Calculated properties

With GAM, we obtain for the (11-20) surface of V2GaC (P63/mmc) (5.8 Å film) (remark: doubtful: it includes the strain energy of another functional's geometry) a surface energy σ of 2.8 J m-2.

Calculations on an In_Ba⁰ center in intermetallic Ba2Ag4InSn3 (P-4m2) (30-atom host supercell) with r²SCAN yield an avg. 1NN radial relaxation around the defect (+ outward, − inward) of -0.020 Å and a maximum host-atom displacement Δr_max of 0.103 Å.

With r²SCAN, we obtain for an Al_In center (4-fold site) in In3S4 (indium sulfide) (I41/amd) (1 out of 12) an average DOS within approximately ±0.4 eV of the Fermi level of 0.222 states/eV per atom.

With r²SCAN, we obtain for an As_Te center in Ag2In2Se3Te (C2) (1 out of 4) an energy of substitution of 1.2 eV.

Calculations on a N_O center (site 3 of 3) in NaCr3O8 (sodium chromium oxide) (C2/m) (1 out of 24) with DFT-LDA (remark: doubtful: it includes the strain energy of another functional's geometry) yield an energy of substitution of 3.6 eV.

Calculations on a Fe_Ni center in wolframite-type NiMoO4 (P2/c) (1 out of 4) with HISS (remark: not the ground state; doubtful) yield a calculated max. energy gap near EF of 1.806 eV. Measurements on undoped NiMoO4 (P2/c) find a band gap of 1.7 eV (polycrystal, 295 K, optical reflectance edge).

With DFT-LDA, we obtain for a (100) slab of CsCo2S2 (cesium cobalt sulfide) (I4/mmm) (7.4-Å-thick slab) (remark: doubtful: it includes the strain energy of another functional's geometry) a surface energy σ of 0.7 J m-2.

With HSE, we obtain for a V_Zn⁰ center in intermetallic ZrCu4Zn (F-43m) (24-atom host supercell) an average DOS within approximately ±0.4 eV of the Fermi level of 0.358 states/eV per atom.

With PET-MAD-S 1.6 (machine-learned potential), we obtain for a neutral C interstitial in CoNiSi4 (Pmmn) (24-atom cell, from the pure elements) a formation enthalpy of 4.2 eV.

With vdW-DF2, we obtain for Ti3Ga2O (P4132) an average DOS within approximately ±0.4 eV of the Fermi level of 0.486 states/eV per atom.

With HSE, we obtain for intermetallic NbMnIrAl(110) (F-43m) (4.3-Å-thick slab) (remark: doubtful: it includes the strain energy of another functional's geometry) a surface energy σ of 1.7 J m-2.

With r2SCAN+rVV10, we obtain for an O_i⁰ center in Ag3MnP2O8 (P-1) (42-atom host supercell) a calculated max. energy gap near EF of 0.679 eV and a calculated HOMO-LUMO gap of 0.679 eV.

Calculations on intermetallic YPd2Sn (P63/mmc) with HSE yield a calculated Eg of 0.0 eV. In the lab, YPd2Sn (Fm-3m) shows a band gap of 0 eV (a metal, no gap).

With MACE-MPA-0 (machine-learned potential), we obtain for a Co_Ni center in intermetallic ZrIr2Ni (P4/mmm) (1 out of 8) an energy of substitution of 0.4 eV.

With PET-OMat-S (machine-learned potential), we obtain for intermetallic BaCaZn(110) (P4/nmm) (10.9-Å-thick slab) a surface energy σ of 0.3 J m-2.

With TPSS, we obtain for a (100) slab of NaLiTe (sodium lithium telluride) (Pnma) (11.4-Å-thick slab) an IP of 5.4 eV.

Calculations on Mg2Cd3STe4 (Cm) with PET-OMAD-S (machine-learned potential) yield an E_f of -0.6 eV atom⁻¹.

Calculations on a P_S center (next to 2 Co, 1 Cr and 1 Mg) in MgCoCrS4 (magnesium cobalt chromium sulfide) (Imma) (1 out of 16) with WC yield a net spin magnetisation per cell of 11.04 μB and a maximum spin magnetic moment on a single atom of 2.827 μB.

Calculations on a Hf_Ti center (5-fold site) in Ti2Ge (titanium germanide) (P4/nmm) (1 out of 16) with HSE yield an average DOS within approximately ±0.4 eV of the Fermi level of 0.644 states/eV per atom.

With WC, we obtain for intermetallic Ba2Sr7(10-11) (P-3m1) (10.5-Å-thick slab) an average DOS within approximately ±0.2 eV of the Fermi level of 0.842 states/eV per atom.

With r2SCAN+SOC, we obtain for intermetallic V5Ga3(100) (I-4m2) (3.6-Å-thick slab) a calculated Eg of 0.0 eV.

Calculations on SrAg5In (I-4m2) with HSEsol yield a calculated Eg of 0.0 eV.

Calculations on intermetallic LaPdGa2Al4 (P4/mmm) with HSE yield a calculated Eg of 0.0 eV.

Calculations on intermetallic SrMgPd4Sn2(11-20) (R-3m) (4.5-Å-thick slab) with HSE yield an E_vac − EF of 3.7 eV.